First-principles data

zinc-blende CdTe (space group F-43m)
functional: PBEsol
cell volume per atom: 34.4 Å³/atom
expt.: volume = 34.01 Å³/atom (diffraction)

Au3CuSn4 (space group P2/m)
functional: LDA
cell volume per atom: 20.9 Å³/atom

In2NAs (space group Pmn21)
functional: PBE+D3(BJ)
cell volume per atom: 21.7 Å³/atom

CsRe2O6 (space group Fd-3m)
functional: PBEsol
cell volume per atom: 15.0 Å³/atom

Co2NiSi6 (space group I4/mmm), under biaxial strain of +1.6% in the (110) plane
functional: GFN1-xTB (tight binding)
cell volume per atom: 14.2 Å³/atom

zinc-blende CuCl, initialized as B3 (zinc blende)
functional: PBEsol
cell volume per atom: 18.5 Å³/atom
expt.: volume = 19.90 Å³/atom (diffraction)

LaYO3 (space group P-3m1), +3.6% biaxial strain in the (0001) plane
functional: RPBE+SOC
cell volume per atom: 16.0 Å³/atom

SnS2 (space group Fd-3m)
functional: r2SCAN
cell volume per atom: 23.7 Å³/atom

Sb2Se3 (space group Pnma), under biaxial strain of +2% in the (100) plane
functional: PBE+D3(BJ)
cell volume per atom: 27.0 Å³/atom
expt.: unstrained Sb2Se3 (Pnma): volume = 26.92 Å³/atom (diffraction)

beta-tridymite SiO2 (space group P63/mmc), under biaxial strain of -0.8% in the (10-10) plane
functional: non-SCC DFTB (tight binding)
cell volume per atom: 16.1 Å³/atom
expt.: unstrained SiO2 (P63/mmc): volume = 15.23 Å³/atom (diffraction)

NaLi2Bi3S6 (space group C2/m), -1.5% biaxial strain in the (010) plane
functional: PBE+D4
cell volume per atom: 21.5 Å³/atom

GaScBN3 (space group P3m1)
functional: PBEsol
cell volume per atom: 10.4 Å³/atom

ordered Ba0.5Ca0.5ZrO3 (space group P4/mmm)
functional: rigid-ion Morse (force field)
cell volume per atom: 14.4 Å³/atom

TiW2NbS8 (space group P3m1), under biaxial strain of +2% in the (0001) plane
functional: GFN1-xTB (tight binding)
cell volume per atom: 17.2 Å³/atom

In3PAsSb (space group Cm)
functional: SevenNet-l3i5 (machine-learned potential)
cell volume per atom: 30.6 Å³/atom

1T-HfSe2 (space group P-3m1)
functional: optB88-vdW
cell volume per atom: 25.7 Å³/atom

In2AlAs3 (space group I-4m2)
functional: rev-vdW-DF2
cell volume per atom: 27.4 Å³/atom

Sc2InN3 (space group P-3m1), at 3 GPa
functional: MS2
cell volume per atom: 11.7 Å³/atom

ordered Mg0.4Cd0.2Zn0.4S (space group Imm2)
functional: MACE-MPA-0 (machine-learned potential)
cell volume per atom: 22.5 Å³/atom

NaGaSeTe (space group P4mm)
functional: PBEsol
cell volume per atom: 23.4 Å³/atom

Ca2Mg2HfScGe4 (space group Amm2), under biaxial strain of +0.8% in the (001) plane
functional: PET-MAD-S 1.6 (machine-learned potential)
cell volume per atom: 21.3 Å³/atom

A15 Ta3Si
functional: BLYP
cell volume per atom: 17.5 Å³/atom

CSi7 (space group Pm)
functional: PBE
cell volume per atom: 17.4 Å³/atom

ordered Sn0.5Ge2.5C (space group P3m1)
functional: r2SCAN+rVV10
cell volume per atom: 19.7 Å³/atom

ordered GeS0.8Se0.2 (space group I4/mmm)
functional: PBE
cell volume per atom: 21.3 Å³/atom

Au5HCl4 (space group I4/mmm)
functional: r2SCAN+D3(BJ)
cell volume per atom: 23.6 Å³/atom

hexagonal diamond (C), under biaxial strain of -3% in the (10-10) plane
functional: PET-OMat-S (machine-learned potential)
cell volume per atom: 5.4 Å³/atom
expt.: unstrained C (P63/mmc): volume = 5.66 Å³/atom (diffraction)

Sc2O3 (space group R-3c), pressurized to 6 GPa
functional: PBE
cell volume per atom: 11.5 Å³/atom
expt.: Sc2O3 (Ia-3) at ambient pressure: volume = 11.96 Å³/atom (diffraction)

MgZnO2 (space group P3m1)
functional: CHGNet 0.3.0 (machine-learned potential)
cell volume per atom: 12.3 Å³/atom

RbZnScN2 (space group P-4m2)
functional: MACE-MPA-0 (machine-learned potential)
cell volume per atom: 19.5 Å³/atom

NbMoSe2Te2 (space group P-6m2), pressurized to 3 GPa
functional: LDA
cell volume per atom: 20.7 Å³/atom

ordered WS0.25Se1.75 (space group P3m1), under biaxial strain of -1% in the (0001) plane
functional: PET-OMAD-S+D3(BJ) (machine-learned potential)
cell volume per atom: 18.2 Å³/atom